Computed values

Sr2CuO2Cl (R-3m) by r2SCAN meta-GGA -> theoretical lowest direct bandgap 2.93 eV
AgCuHgSiS4 (I-4) by HSE06 hybrid DFT -> theoretical lowest direct bandgap 1.50 eV
Mg2Ge3O8 (C2/m) by HSE06 hybrid DFT -> theoretical lowest direct bandgap 3.51 eV, theoretical electronic band gap Eg with SOC included 3.49 eV
BaBiSe3 (P212121) by HSE06 hybrid DFT -> theoretical lowest direct bandgap 1.65 eV
MgMo3S4 (P-1) by HSE06 hybrid DFT -> theoretical lowest direct bandgap 2.00 eV
Ca4Ta2O9 (P-3c1) by HSE06 hybrid DFT -> theoretical lowest direct bandgap 6.31 eV, crystal density 5.47 g/cm^3, formation energy with respect to competing phases -33 meV per atom
HfO2 (Pca21) by HSE06 hybrid DFT -> theoretical lowest direct bandgap 6.33 eV, theoretical electronic band gap Eg with SOC included 6.05 eV [measured: HfO2 (amorphous): band gap 5.7 eV (electron energy loss spectroscopy); HfO2 (monoclinic, P21/c): smallest direct gap 5.61 eV (powder, 300 K, diffuse reflectance)]
LaInO3 (P63cm) by HSE06 hybrid DFT -> theoretical lowest direct bandgap 3.78 eV
TlSeS (C2) by HSE06 hybrid DFT -> theoretical lowest direct bandgap 1.67 eV
Zr3SnO8 (I-42m) by HSE06 hybrid DFT -> theoretical lowest direct bandgap 5.70 eV, crystal density 6.38 g/cm^3, formation energy with respect to competing phases 60 meV per atom
Ag2SnF8 (C2/m) by HSE06 hybrid DFT -> theoretical lowest direct bandgap 2.67 eV
MgHgSnSiP4 (I-4) by r2SCANh -> theoretical lowest direct bandgap 2.06 eV, theoretical electronic band gap Eg with SOC included 2.06 eV, crystal density 4.50 g/cm^3, formation energy with respect to competing phases 17 meV per atom
Ca2VO3 (P-3m1) by HSE06 hybrid DFT -> theoretical lowest direct bandgap 3.10 eV
spinel MnFe2O4 (Fd-3m) by HSE06 hybrid DFT -> theoretical lowest direct bandgap 1.34 eV
Cd2B2O5 (P-1) by HSE06 hybrid DFT -> theoretical lowest direct bandgap 4.34 eV, crystal density 5.10 g/cm^3, formation energy with respect to competing phases -3 meV per atom
chalcopyrite AgGaTe2 by HSE06+D3 -> theoretical lowest direct bandgap 1.39 eV, theoretical electronic band gap Eg with SOC included 1.17 eV, crystal density 6.15 g/cm^3, formation energy with respect to competing phases -19 meV per atom [measured: band gap 1.32 eV, band gap 1.32 eV (chalcopyrite, 298 K, direct), density 6.05 g/cm³ (chalcopyrite, X-ray)]
PrInO3 (Pnma) by HSE06 hybrid DFT (remark: 4f levels left out) -> theoretical lowest direct bandgap 4.28 eV
Ni4CoO8 (C2/m) by HSE06 hybrid DFT -> theoretical lowest direct bandgap 1.87 eV, crystal density 5.38 g/cm^3, formation energy with respect to competing phases 175 meV per atom
Hg3BeTe4 (P-43m) by HSE06 hybrid DFT -> theoretical lowest direct bandgap 0.85 eV
DyAlO3 perovskite by HSE06 hybrid DFT (remark: 4f levels left out) -> theoretical lowest direct bandgap 7.47 eV
Fe2P2O7 (P21/c) by r2SCAN+U -> theoretical lowest direct bandgap 3.35 eV
magnetoplumbite-type CaAl12O19 by HSE06 hybrid DFT -> theoretical lowest direct bandgap 6.41 eV
MgZn2BeO4 (Pmn21) by HSE06 hybrid DFT -> theoretical lowest direct bandgap 4.11 eV
MgTeO4 (P2/c) by HSE06 hybrid DFT -> theoretical lowest direct bandgap 3.91 eV, theoretical electronic band gap Eg with SOC included 3.80 eV, crystal density 5.44 g/cm^3, formation energy with respect to competing phases -50 meV per atom
antiperovskite Mg3AsN by HSE06 hybrid DFT -> theoretical lowest direct bandgap 2.31 eV
Ca2SnGeN4 (Pmn21) by HSE06 hybrid DFT -> theoretical lowest direct bandgap 2.15 eV
inverse spinel Zn2SnO4 (Imma) by HSE06 hybrid DFT -> theoretical lowest direct bandgap 2.86 eV, crystal density 6.39 g/cm^3, formation energy with respect to competing phases 19 meV per atom [measured: Zn2SnO4 (spinel, Fd-3m): density 6.393 g/cm³ (X-ray density)]
Ba2CdS3 (Pnma) by HSE06 hybrid DFT -> theoretical lowest direct bandgap 3.16 eV
NaZn2GaTe4 (I-42m) by HSE06 hybrid DFT -> theoretical lowest direct bandgap 1.89 eV
Cu3AsSe3S (Cm) by HSE06 hybrid DFT -> theoretical lowest direct bandgap 0.56 eV, crystal density 5.33 g/cm^3, formation energy with respect to competing phases 4 meV per atom
Ga3AlP4 (P-43m) by HSE06 hybrid DFT -> theoretical lowest direct bandgap 2.31 eV
chalcopyrite ZnGeP2 by r2SCAN meta-GGA -> theoretical lowest direct bandgap 1.64 eV [measured: smallest direct gap 2.34 eV (chalcopyrite, 298 K, at Gamma)]